Simulation summary

When a 2D sheet of CdAs2SnS6 (cell parameters taken from CdP2SnS6) is calculated with optB88-vdW, the electron affinity is 4.96 eV.

When InAl5As6 (P3m1, no. 156) ([1-100]–[11-20] shear strain: +1.2%) is calculated with AM05 (remark: doubtful), the electron effective mass is 0.33 m_e.

When RuCu2Al6 (I4/mmm) is calculated with vdW-DF-cx, the calculated band gap is 0.00 eV.

We ran r2SCAN on Zn2As2O7 (C2/m) (+1% biaxial strain in the (010) plane) and found that its hole mass (harmonic mean over directions) is 1.554 m_e, its energy relative to the unstrained cell is 1.157 meV/atom and its mean in-plane stress, positive in tension is 1.681 GPa.

We ran vdW-DF on Ga2NP (P3m1, no. 156) and found that its formation energy is -0.23 eV/atom.

When α2-trititanium aluminide (ε_biax = -0.75% in the (0001) plane) is calculated with EAM (force field), the volume is 17.0 Å³/atom. Experimentally, unstrained Ti3Al (P63/mmc) has a volume of 16.72 Å³/atom (300 K, diffraction).

We ran PW91 on tungsten hemicarbide (Pbcn, no. 60) (ε_biax = -2.4% in the (001) plane) and found that its density of states within about 0.4 eV of the Fermi level is 0.470 states/eV per atom.

We ran PBE on YGaN2 (P-4m2) and found that its lowest optical phonon at the zone centre (negative if imaginary) is 159.7 cm⁻¹.

We ran HSE03 on ordered Sc0.25In0.75N (Pm-3m, no. 221) (remark: doubtful: the step to a band edge, which was taken from another method's bands, may not hold here) and found that its calculated band gap is 0.76 eV.

When Na2MgF4 (I4/mmm) is calculated with PET-MAD-S 1.6 (machine-learned potential) (remark: without LO-TO splitting), the highest zone-center phonon is 598 cm-1.

We ran PBE on a 2D sheet of NbTeSe and found that its density of states within about 0.2 eV of the Fermi level is 1.044 states/eV per atom and its mean in-plane Young's modulus of the sheet is 69.11 N/m.

When PbAl2ZrO6 (R32, no. 155) is calculated with r2SCAN, the calculated band gap is 2.54 eV.

When copper cobaltite (R3m, no. 160) (ε_[0001] = +2%, uniaxial) is calculated with PBEsol, the volume is 9.3 Å³/atom.

We ran PET-OMat-S (machine-learned potential) on zirconium(IV) carbide (P6_3/mmc, no. 194) (5 GPa) (remark: without LO-TO splitting) and found that its highest zone-center phonon is 612 cm-1.

We ran rigid-ion Morse (force field) on BaSrTi2O6 (Cm) (-0.5% uniaxial strain along [010]) (remark: doubtful) and found that its volume is 12.4 Å³/atom.

When Ni2In3 (P-3m1, no. 164) (ε_biax = +1% in the (0001) plane) is calculated with LDA, the density of states within about 0.2 eV of the Fermi level is 0.344 states/eV per atom and the mean in-plane stress, positive in tension is 2.149 GPa.

When InCuH2O2 (P-4m2, no. 115) (2 GPa) is calculated with PBE, the change in volume is -3.117 %.

When Ba6ZrSnO2 (P4/mmm) (+3% uniaxial strain along [001], other dimensions held) is calculated with PBEsol, the density of states within about 0.2 eV of the Fermi level is 1.219 states/eV per atom.

When gray tin (elemental tin) (0.5 GPa) is calculated with PBEsol+SOC, the density of states within about 0.2 eV of the Fermi level is 0.077 states/eV per atom.

We ran PBEsol on Mg2LuB6 (Cmmm, no. 65) and found that its density of states within about 0.2 eV of the Fermi level is 0.184 states/eV per atom.

When ordered Ta0.5Nb0.5Sb (Imm2, no. 44) is calculated with PBEsol (remark: without LO-TO splitting), the highest zone-center phonon is 238 cm-1.

When lead(II) titanate (R32, no. 155) is calculated with PBEsol, the volume is 13.4 Å³/atom. In experiments on PbTiO3 (P4mm), the volume is 12.67 Å³/atom (158 K, diffraction).

When SbNbAs2I2 (Imm2, no. 44) is calculated with PET-OMAD-S (machine-learned potential), the volume is 30.0 Å³/atom.

When cubic perovskite barium metatitanate (relaxed from Pmmm) is calculated with MACE-MPA-0 (machine-learned potential), the bulk modulus is 172 GPa. Experiment gives it a bulk modulus of 200 GPa (cubic perovskite).